Compound, Space group, System, Theory, Remark, Result, measured
Ni12Zr2Si7, "P-3, No. 147", "Ge_Si center (6-fold site), 1 in 14", HSEsol, -, DOS within ~0.4 eV of EF 0.337 states/eV per atom, -
La2Pd3AuP4, C222, -, optPBE-vdW, -, DOS within ~0.4 eV of EF 0.361 states/eV per atom, -
VMo, Pm-3m, "(110) surface, 10.7 Å film", DFT (PBEsol), -, specific surface energy 3.0 J m⁻², -
Sr2CaAu2, P4/mbm, -, DFT (r2SCAN), doubtful: it includes the strain energy of another functional's geometry, formation energy per atom -0.7 eV/atom, -
Zn2Sr, -, "(10-11)-oriented film, about 14 Å thick, with Ba for the outermost Sr", hybrid DFT (HSE06), -, WF 2.2 eV, -
HgCd4S4Te (010) surface, "Cm, No. 8", 8.4 Å film, DFT (r2SCAN), -, EA 4.2 eV, -
Ga2InAlAs4, "P-42m, No. 111", -, MS2, doubtful: it includes the strain energy of another functional's geometry, enthalpy of mixing ΔH_mix from the P-43m end members AlGa3As4 and AlIn3As4 11.76 meV/atom, -
Pd2Pt2Sr2P3, "I-4m2, No. 119", -, r²SCAN+D3(BJ)-ATM, -, DOS within ~0.2 eV of EF 0.353 states/eV per atom, -
Sn2ZnAg6, "Immm, No. 71", -, DFT (PBEsol), -, volume 19 A^3/atom, -
BeCsBr3 (010) surface, "Cmc21, No. 36", 21.4 Å film, N12-SX, "doubtful: the cells may differ in a second way, such as a distortion that only some of them made, so their differences needn't come from the stated change", IP 7.0 eV, -
AlGaBaS4, "P4/nbm, No. 125", -, hybrid DFT (HSE06), -, calculated band gap 3.8 eV, -
OII-HfO2, -, -, AM05, -, calculated largest Eg near the Fermi energy 3.287 eV; calculated energy of the lowest unoccupied state relative to the highest occupied state 3.287 eV, HfO2 (phase not stated): band gap 6.0 eV (gate dielectric)
Sc5TeSe5, P-1, "Cl substituting for Se (site 3 of 3), 1 in 15", DFT (r2SCAN), -, DOS within ~0.4 eV of EF 0.495 states/eV per atom, -
Zn3Cd2Mg3O8, "P3m1, No. 156", "Va_Mg^0 center (site 1 of 3), 48-atom cell", DFT (r2SCAN), -, average outward breathing displacement of the defect's nearest neighbours 0.334 Å; displacement d_max of the most displaced host atom 0.355 Å, -
In4Cu2Sr3 (110) surface, "C2/m, No. 12", 4.3 Å film, DFT (PBEsol), -, specific surface energy 0.7 J m⁻², -
HfS3, "P21/m, No. 11", -, r²SCANh, -, calculated largest Eg near the Fermi energy 2.025 eV; calculated energy of the lowest unoccupied state relative to the highest occupied state 2.025 eV, "band gap 2.45 eV (monoclinic P2_1/m, single crystal, UV-VIS absorption)"
K2FrAs (110) surface, "Fm-3m, No. 225", 5.9 Å film, mBEEF, -, IP 2.1 eV, -
Nb2TaGe2 (100) surface, "P4/mbm, No. 127", 10.2 Å film, DFT (r2SCAN), -, DOS within ~0.2 eV of EF 0.513 states/eV per atom, -
Ta2PdTe6, "C2/m, No. 12", "Va_Ta^0 center, 27-atom cell", optB86b-vdW, -, DOS within ~0.4 eV of EF 0.449 states/eV per atom, -
Al2GaInN4, "I-42m, No. 121", "Va_Ga^0 center, 32-atom cell", hybrid DFT (HSE06), doubtful, calculated largest Eg near the Fermi energy 0.632 eV, -
ordered Mg0.2Zn0.8O, "R3m, No. 160", "N_O center (site 2 of 5), 1 in 20", BEEF-vdW, doubtful: it includes the strain energy of another functional's geometry, substitution energy E_sub 4.7 eV, -
SnCa3 (0001) surface, "P63/mmc, No. 194", 5.6 Å film, DFT (r2SCAN), -, mean NN distance 3.278 Å; geometric slab thickness excluding atomic radii 2.901 Å; shortest interatomic distance d_min 3.278 Å, -
In4Pt, "P4/nbm, No. 125", -, PET-OMat-S (machine-learned potential), -, formation energy per atom -0.3 eV/atom, -
Ga3In4As7, "P1, No. 1", "Va_As^0 center (site 2 of 7), 28-atom cell", DFT (PBEsol), doubtful, total magnetization of the cell 0.301 μ_B; max. atomic spin moment ms 0.037 μ_B, -
FeMn2Ge (110) surface, "F-43m, No. 216", 8.0 Å film, hybrid DFT (HSE06), -, net spin moment 2.5 μB/atom, -
Ti2Y2O5S2 (101) surface, "I4/mmm, No. 139", 3.7 Å film, hybrid DFT (HSE06), -, mean NN distance 2.062 Å; geometric slab thickness excluding atomic radii 3.038 Å; shortest interatomic distance d_min 1.734 Å, -
Mo3TaSe6Te2, "Cm, No. 8", -, vdW-DF3-opt1, -, DOS within ~0.4 eV of EF 0.386 states/eV per atom, -
GaMoO3, "C2/c, No. 15", -, DFT (PBEsol), not the ground state, volume 13 A^3/atom, -
BaCrO4, Pnma, "(100) surface, 4.5 Å film", hybrid DFT (HSE06), -, mean NN distance 1.798 Å; geometric slab thickness excluding atomic radii 3.829 Å; shortest interatomic distance d_min 1.613 Å, -
Ba2Pd6SnP, R-3m, "neutral Ba vacancy, 30-atom cell", hybrid DFT (HSE06), "doubtful: the average over energy may be far from the value at the Fermi level itself, and can even change the other way", DOS within ~0.4 eV of EF 0.255 states/eV per atom, -
Al2ZnLaSi, "I4mm, No. 107", "Hf_La center, 1 in 9", DFT (PBEsol), -, DOS within ~0.4 eV of EF 0.467 states/eV per atom, -
SiSSe, "C2/m, No. 12", "B_Si center, 1 in 12", rVV10, -, total magnetization of the cell 0.959 μ_B; max. atomic spin moment ms 0.123 μ_B, -